We ran r2SCAN on C49 ZrSi₂ and found that its bulk modulus is 130 GPa.
We ran LDA on HfTiN2O (I4mm) and found that its hole mass (harmonic mean over directions) is 0.541 m_e.
When Ca₂ZrPdO₆ (Fm3̄m) is calculated with PBEsol (remark: doubtful), the hole mass (harmonic mean over directions) is 1.850 m_e.
When Co₃Cu₈ (C2/m) is calculated with SOGGA, the net moment is 0.4 μB per atom.
When Nb₂W₂CN₂ (Imm2) is calculated with r2SCAN, the density of states within about 0.2 eV of the Fermi level is 0.330 states/eV per atom.
When Sc₄Pt₂PdLi (R3̄m) is calculated with PBEsol, the energy of formation is -0.9 eV per atom.
We ran SevenNet-l3i5 (machine-learned potential) on MgLuNi2P2 (P-3m1) (remark: without LO-TO splitting) and found that its top optical phonon is 370 cm⁻¹.
We ran HSE06 on monoclinic CaC₂-II and found that its calculated band gap is 3.3 eV.
We ran r2SCAN+D3(BJ) on Ta₂NbS₆ (P3̄1m) (cell parameters taken from Ta₂CrS₆) and found that its density of states within about 0.2 eV of the Fermi level is 0.550 states/eV per atom.
In experiments on unstrained Al0.25Ga0.25In0.5P (alloy, F-43m), the band gap is 2.25 eV (disordered alloy, at direct-indirect crossover composition). We ran PBE0 on In₂GaAlP₄ (R3m) (biaxially strained by +1.6% in the (0001) plane) and found that its calculated band gap is 2.2 eV.
We ran r2SCAN on FePtNi14 (Amm2) and found that its volume is 11 Å³ per atom.
When ZrCoGa₅ (P4/mmm) is calculated with PET-OMat-S (machine-learned potential), the volume is 16 Å³ per atom.
Measurements on Mg0.25Zn0.75O (alloy, wurtzite, P63mc) find a band gap of 3.8 eV (film, 300 K, optical absorption). When MgZn₃O₄ (Pm) (uniaxial strain ε = -0.75% along [001]) is calculated with HSE06@PBE, the calculated band gap is 3.1 eV.
Measurements on unstrained C6H11NO2 (P-1) find a volume of 8.07 Å³/atom (293 K, diffraction). We ran rVV10 on C₆H₁₁NO₂ (P1̄) (uniaxial strain ε = +1% along [010]) and found that its volume is 8 Å³ per atom.
We ran optB88-vdW on Au₇Cu₂In₂ (Immm) (cell parameters taken from Au₇Ag₂In₂) and found that its calculated band gap is 0.0 eV.
In the lab, unstrained YbPt (Pnma) shows a volume of 20.63 Å³/atom (diffraction). We ran PBEsol on YbPt (Pm3̄m) (biaxially strained by -1.2% in the (111) plane) and found that its volume is 18 Å³ per atom.
When In₂Al₂SbAs₃ (Cmmm) is calculated with rMS-RPBEl, the calculated band gap is 0.0 eV.
In experiments on LiH3O2 (C2/m), the volume is 7.59 Å³/atom (diffraction). We ran HSE06+D3 on LiH₃O₂ (C2/m) and found that its volume is 7 Å³ per atom.
We ran PBEsol on Li₂HfZr₃N₆ (Cm) and found that its calculated smallest direct gap is 1.821 eV.
When Ag₅Se₂Cl (C2/m) (biaxially strained by +1.6% in the (001) plane) is calculated with mBJ, the calculated smallest direct gap is 2.122 eV.
When NiS2 (P63mc) (-3.6% uniaxial strain along [11-20], other dimensions held) is calculated with r2SCAN-L, the density of states within about 0.2 eV of the Fermi level is 0.327 states/eV per atom.
We ran WC on TaCoSi (F4̄3m) and found that its transverse speed of sound in a polycrystal is 3.499 km/s and its elastic Debye temperature is 476.2 K.
When Sc₃CoRh₂Pt₆ (C2/m) is calculated with r2SCAN, the lattice constant a is 9.664 Å, the lattice constant b is 5.577 Å, the lattice constant c is 6.826 Å, the density is 14.18 g/cm³, the mean distance to the nearest neighbour is 2.748 Å and the β of the conventional cell is 90.06 °.
We ran HSE06 on Fe2Sb3 (R-3c) (+0.75% biaxial strain in the (0001) plane) and found that its density of states within about 0.2 eV of the Fermi level is 0.305 states/eV per atom, its spin polarisation near the Fermi level is 13.25 % and its largest spin moment on one atom is 3.075 μB.
When Rb2GeBr3Cl2I (Cm) (Cm order with 50% unlike pairs) is calculated with PBEsol, the onset of strong absorption (10 per μm) is 4.739 eV, the reflectance at 589 nm is 11.73 %, the refractive index at 589 nm is 1.978, the extinction coefficient at 589 nm is 0.308, the refractive index at 193 nm is 2.252 and the extinction coefficient at 193 nm is 1.044.
We ran TM on Xe (Fm-3m) (at 4.5 GPa) and found that its mean electron mass is 0.46 electron masses.
We ran BEEF-vdW on TiWRu₃Co₂Ni (I2₁2₁2₁) (at 2 GPa) and found that its density of states within about 0.4 eV of the Fermi level is 1.050 states/eV per atom.
We ran r2SCAN on Nb₂MoGa₂ (P4/mbm) and found that its density is 8.669 g/cm³, its mean distance to the nearest neighbour is 2.544 Å, its lattice constant a is 6.761 Å, its lattice constant c is 3.530 Å and its mean distance from the Nb site to its 6 nearest neighbours is 2.675 Å.
When Mg3PdGa2Al3 (P-62m) is calculated with PBEsol, the lowest optical phonon at the zone centre (negative if imaginary) is 112.8 cm⁻¹.
Experimentally, unstrained Mo3Si (Pm-3n) has a volume of 14.58 Å³/atom (diffraction). When Cr3Si-type Mo₃Si (uniaxial strain ε = -3% along [001]) is calculated with r2SCAN, the volume is 14 Å³ per atom.
When Ga3AlBN5 (R3m) is calculated with HSE06, the volume is 10 Å³ per atom.
We ran PBEsol on BaAl₂HfO₆ (R32) and found that its hole mass (harmonic mean over directions) is 1.041 m_e.